{"formula": "parascandolaite (MgKF3)", "case": "neutral K vacancy, 40-atom cell", "xc": "DFT (PBEsol)", "remark": "doubtful", "M_tot per cell [μ_B]": 0.190, "highest spin moment of any atom [μ_B]": 0.007}
{"formula": "Ta2O5", "sg": "Cmmm", "case": "(010)-oriented surface, 13.0 Å film", "xc": "DFT (PBE)", "computed smallest direct gap [eV]": 1.922, "measured": "bulk Ta2O5 (Amm2): band gap = 4.0 eV (powder, diffuse reflectance)"}
{"formula": "NiTiGe2", "sg": "Pmn2_1", "xc": "DFT (LDA)", "remark": "doubtful: it includes the strain energy of another functional's geometry", "E_form [eV per atom]": -0.4}
{"formula": "ordered Hf0.5Ti0.5N", "sg": "P4/mmm", "case": "neutral native N interstitial, 32-atom cell, from the pure elements", "xc": "PET-MAD-S 1.6 (machine-learned potential)", "ΔEf [eV]": 2.7}
{"formula": "NiCoFe2", "sg": "P4/mmm", "case": "(110)-oriented surface, 6.8 Å film", "xc": "DFT (LDA)", "N(E) within ~0.2 eV of EF [states/eV per atom]": 1.519, "spin polarization near EF [%]": -8.01, "highest spin moment of any atom [μ_B]": 2.576}
{"formula": "ordered In0.5Ga0.5AlO3", "sg": "Cm", "case": "neutral O vacancy (next to 3 Al), 30-atom cell, from the pure elements", "xc": "MACE-MPA-0 (machine-learned potential)", "ΔEf [eV]": 6.5}
{"formula": "SnZr2HfSe8", "sg": "C2/m", "case": "2D sheet, 1 layer", "xc": "PBE+D3(BJ)", "remark": "doubtful: the gap is so narrow that the bands may be crossed or inverted", "computed smallest direct gap [eV]": 0.704}
{"formula": "GaTe", "case": "neutral Te antisite on the Ga site (site 3 of 3) in a sheet, 36-atom cell", "xc": "DFT (PBE)", "thickness between the outermost atoms [Å]": 5.459, "average outward displacement of the defect's nearest neighbors [Å]": 0.359, "maximum host-atom displacement [Å]": 0.613}